DFT results

compound; symmetry; case; functional; remark; result; measured
Au7Cu2(10-10) slab; #189; 6.7 Å slab; DFT (PBEsol); -; DOS within ~0.2 eV of EF 0.297 states/eV per atom; -
HfSnO4; #113; Ga_Sn defect, 1 out of 4; r2SCAN+D3(BJ)-ATM; doubtful; net μ_spin per cell 0.926 Bohr magnetons; -
CsLaTe2; #160; -; r2SCAN meta-GGA; -; mh* (harmonic average over directions) 0.650 m₀; -
Sc6Au5Ag(010) slab; #65; 7.2 Å slab; DFT (PBEsol); -; work function 3.63 eV; -
HgZn4Te5(100) slab; #119; 8.7 Å slab; HSE06 hybrid DFT; -; computed Eg (direct) 2.059 eV; -
Rh5Ge2Si(100) slab; #55; 8.1 Å slab; r2SCAN+D3(BJ); -; E_surf 2.17 J/m^2; -
PbO2 (lead(IV) oxide); #12; -; r2SCAN+rVV10; -; cell volume per atom 14.1 Å^3/atom; PbO2 (P42/mnm): volume 13.88 Å³/atom (diffraction)
YPd6Zn5; -; (010) slab, t_film ≈ 12 Å, surface ∥ parent {110}_tet, Pt replacing the outermost Pd; MS1; -; DOS within ~0.2 eV of EF 0.394 states/eV per atom; -
W5MoN6; #156; Nb_W defect (site 5 of 5), 1 out of 20; SG4; -; DOS within ~0.4 eV of EF 0.672 states/eV per atom; -
LaRuPdSi2; I-4m2; Zr substituting for La, 1 in 9; DFT (PBEsol); -; DOS within ~0.4 eV of EF 0.533 states/eV per atom; -
GaSH; P1; As substituting for S (site 1 of 2), 1 in 8; rVV10; doubtful: the moment doesn't fit the electron count, so bands are partly filled on this k-mesh; "net μ_spin per cell 0.889 Bohr magnetons; largest on-site spin moment 0.164 Bohr magnetons"; -
Zr2Ti5NiSi8; #6; Ti_Si^{0} defect (site 8 of 8), calculated in a cell of 32 atoms; r2SCAN meta-GGA; -; DOS within ~0.4 eV of EF 0.575 states/eV per atom; -
Y7Pd2Se2; #44; V_Y^{0} defect (next to 2 Pd and 2 Se), relative to the pure elements, supercell of 33 atoms; r2SCAN meta-GGA; -; formation enthalpy 2.51 eV; -
Sr2MgZn; P4/mmm; (110) surface, 11.0 Å film; HSE06 hybrid DFT; doubtful; DOS within ~0.2 eV of EF 0.821 states/eV per atom; -
MgCuVO4; #63; Ta_V defect, 1 out of 4; HISS; -; "computed largest gap near EF 3.585 eV; computed energy of the lowest unoccupied state relative to the highest occupied state 3.585 eV"; -
Sb6STe8; #8; Te_Sb^{0} defect (site 2 of 4), relative to the pure elements, supercell of 30 atoms; rVV10; -; formation enthalpy 0.87 eV; -
Sr2Sn3O8; #12; -; DFT (PBEsol); -; "strong optical absorption onset E_onset at 10 μm⁻¹ 3.888 eV; reflectivity R(λ = 589 nm) 11.94 %; optical constant n at 589 nm 2.056; optical extinction coefficient at a wavelength of 589 nm 0.000; optical constant n at 193 nm 2.316; optical extinction coefficient at a wavelength of 193 nm 0.607"; -
K3Na3Nb8P5O35; R32; Cl substituting for O (site 6 of 7), 1 in 35; HSE06 hybrid DFT; doubtful: it includes the strain energy of another functional's geometry; ΔE_sub 3.93 eV; -
Ag2Au3Sn; C2; -; TPSS; -; E_f -0.09 eV per atom; -
K2SrTa2O7; #139; F_O defect (site 1 of 3), 1 out of 14; DD-RSH-CAM; -; computed energy of the lowest unoccupied state relative to the highest occupied state 0.000 eV; -
KICl2 (potassium dichloroiodate(I)); #166; Se_I defect, 1 out of 7; HSE06 hybrid DFT; -; "net μ_spin per cell 1 Bohr magnetons; largest on-site spin moment 0.560 Bohr magnetons"; -
tetradymite-type Sb2SeTe2; -; Si_Sb defect, 1 out of 14; rVV10; -; ΔE_sub 0.96 eV; -
Sc2AlNbO7; #8; -; DFT-LDA; doubtful; mh* (harmonic average over directions) 3.175 m₀; -
Sr5CaZn6; Cmmm; (010) surface, 8.0 Å film; HSE06 hybrid DFT; -; computed energy band gap 0.00 eV; -